First-principles data

Mg5Cd3C4 [#215] / HSE06 hybrid DFT / E_form: 0.53 eV per atom
TaNiIr2 [#119] / MACE-MPA-0 (machine-learned potential) / E_form: -0.47 eV per atom
PbV2O6 [#21] / HSE06 hybrid DFT / E_form: -2.18 eV per atom [experiment: PbV2O6 (Pnma): formation enthalpy = -1842 kJ/mol (room-temperature solution calorimetry)]
Hf3Se2 [#139] / HSE06+D3(BJ) / E_form: -1.15 eV per atom